With r2SCAN, we obtain for TaNbMo2Al12 [Pmmm] a lattice parameter a of 3.791 Å, a lattice parameter b of 7.660 Å, a unit cell dimension c of 8.412 Å, a D_calc of 5.368 g/cc, an avg. NN distance rNN of 2.684 Å and a shortest Mo–neighbor distance in the first coordination shell of 2.632 Å. With Stillinger-Weber (force field), we obtain for CdZnSeTe [Pmm2, no. 25] (remark: without LO-TO splitting) a highest phonon wavenumber at q = 0 (without LO–TO splitting) of 302 1/cm. With revPBE, we obtain for MgCd3Se4 [Amm2] (-1.5% uniaxial strain along [100]) an electron band mass of 0.10 mₑ. With PBE, we obtain for B2 nickel monoaluminide [Pm-3m, no. 221] ([001] axis strained uniaxially by +1.2%) a mean atomic volume of 12.1 Å^3/atom. When unstrained NiAl (Pm-3m) is measured, the volume is 11.96 Å³/atom (diffraction). With PBEsol, we obtain for ZrHf2C2Si [P3m1, no. 156] (-2.4% (0001) biaxial strain) a mean atomic volume of 14.0 Å^3/atom. Calculations on zinc-blende GaSb [F-43m] with SCAN (remark: without LO-TO splitting) yield a highest phonon wavenumber at q = 0 (without LO–TO splitting) of 207 1/cm. Experiment gives GaSb (F-43m) a highest zone-centre phonon of 226 cm⁻¹ (by Raman scattering, on a bulk sample). With PBEsol, we obtain for Cd2AsCl [R3m] an E_form of -0.33 eV atom⁻¹. Calculations on Sr2SCl2 [Ibam, no. 72] with MACE-MPA-0 (machine-learned potential) yield an E_form of -2.30 eV atom⁻¹. With HSE06@PBE, we obtain for silicon carbide [Amm2, no. 38] (+3% biaxial (001) strain at constant perpendicular cell length) a theoretical energy gap of 1.14 eV. As measured, unstrained SiC (8-layer polytype, P63mc) has a band gap of 2.8 eV (optical). Calculations on Sr2ZrSnO6 [I4/m, no. 87] with HSE06@PBE yield a theoretical energy gap of 6.04 eV. With PBEsol, we obtain for K2ClBr [R-3m] (+0.75% biaxial strain in the (0001) plane) a strain perpendicular to the (0001) plane of -0.828 %. With SCAN, we obtain for antimony [Im-3m, no. 229] a mean atomic volume of 26.2 Å^3/atom. In experiments on Sb (R-3m), the volume is 29.99 Å³/atom (78 K, diffraction). Calculations on a freestanding sheet of germanium selenide (both in-plane lattice constants changed by +1.5%) with PBEsol yield a CBM depth below vacuum of 3.62 eV. With LDA, we obtain for SrCa2F6 [I4/mmm, no. 139] an E_form of -4.50 eV atom⁻¹. With PET-OMAD-S (machine-learned potential), we obtain for HfW [Pm-3m, no. 221] (+2.4% biaxial (110) strain at constant perpendicular cell length) a total energy per atom referenced to zero strain of 20.99 meV per atom and an average in-plane stress (tensile positive) of 7.476 GPa. Calculations on LaBi2O4Cl [P4/mmm, no. 123] (sheared by +2.25% between the [110] and [001] axes) with GW (G₀W₀@PBE) yield a theoretical energy gap of 1.92 eV. Measurements on unstrained LaBi2O4Cl (P21/c) find a band gap of 2.79 eV (powder, optical absorption edge). Calculations on CdPbTe2 [P3m1, no. 156] with PBEsol (remark: without LO-TO splitting) yield a highest phonon wavenumber at q = 0 (without LO–TO splitting) of 143 1/cm. With EAM (force field), we obtain for AuCu2Ti [F-43m] a lowest ω_opt(Γ) (< 0 if imaginary) of 126.6 1/cm. Calculations on cadmium germanium arsenide [Aem2, no. 39] (+1.6% biaxial (100) strain at constant perpendicular cell length) with PBEsol yield a total energy per atom referenced to zero strain of 5.203 meV per atom and an average in-plane stress (tensile positive) of 2.085 GPa. With PBE, we obtain for Sr2Pt5Cd5 [P-6m2, no. 187] a DOS within ~0.4 eV of EF of 0.410 states/eV per atom. Calculations on Sr2MnVO6 [P4/mmm] with PBEsol yield a D_calc of 5.685 g/cc, an avg. NN distance rNN of 2.043 Å, a lattice parameter a of 3.825 Å, a unit cell dimension c of 7.530 Å and a mean bond length between the Mn site and its 6 nearest neighbours of 1.907 Å. With HSE06@PBE, we obtain for ZnHgSSe [R3m, no. 160] a theoretical min. direct gap of 1.222 eV. Calculations on niobium phosphide [P-6m2, no. 187] with PBE yield a D_calc of 6.423 g/cc, an avg. NN distance rNN of 2.545 Å, a lattice parameter a of 3.329 Å, a unit cell dimension c of 3.337 Å and a mean bond length between the P site and its 6 nearest neighbours of 2.545 Å. Experiment gives NbP (tetragonal, I41md) a density of 6.5 g/cm³ (298 K). With r2SCAN, we obtain for beta-magnesium silicide a lattice parameter a of 6.328 Å, a D_calc of 2.011 g/cc and an avg. NN distance rNN of 2.740 Å. As measured, it has a = 6.351 Å (CaF2 type, 300 K) and a density of 1.94 g/cm³ (cubic, 298 K). With rigid-ion Morse (force field), we obtain for TiSiO4 [Cmmm] a lowest ω_opt(Γ) (< 0 if imaginary) of 38.40 1/cm. Calculations on Ta3WSe8 [Cmmm] with PBEsol yield a DOS within ~0.4 eV of EF of 0.570 states/eV per atom. With PBE, we obtain for NiCuAl2 [P-6m2] (on the lattice of AgCuAl2) a DOS within ~0.2 eV of EF of 0.442 states/eV per atom, a Drude plasma energy ħω_p averaged over directions of 5.856 eV, a ħω_p,ab of 5.399 eV, a bare c-axis plasma frequency ωp,c of 6.677 eV, a direction-averaged ρλ of 10.70 10⁻¹⁶ Ω m² and a basal-plane ρλ of 10.73 10⁻¹⁶ Ω m². With r2SCAN, we obtain for LaScAl2O6 [I-42m, no. 121] a theoretical energy gap of 3.59 eV. Calculations on Al3As2Sb [Imm2, no. 44] with PBEsol yield an E_form of -0.31 eV atom⁻¹. Calculations on Ba2GaVO6 [Pmm2, no. 25] with PET-OMAD-S (machine-learned potential) yield a lowest ω_opt(Γ) (< 0 if imaginary) of -358.6 1/cm. Calculations on Sc3BBi [Pm-3m, no. 221] with PBE (remark: without LO-TO splitting) yield a highest phonon wavenumber at q = 0 (without LO–TO splitting) of 487 1/cm. Calculations on TiMo2NbO8 [Cmmm, no. 65] (at a pressure of 4 GPa) with SevenNet-l3i5 (machine-learned potential) (remark: doubtful: it relaxed to a cell whose proportions differ from the given one's by over 8%) yield a mean atomic volume of 11.6 Å^3/atom.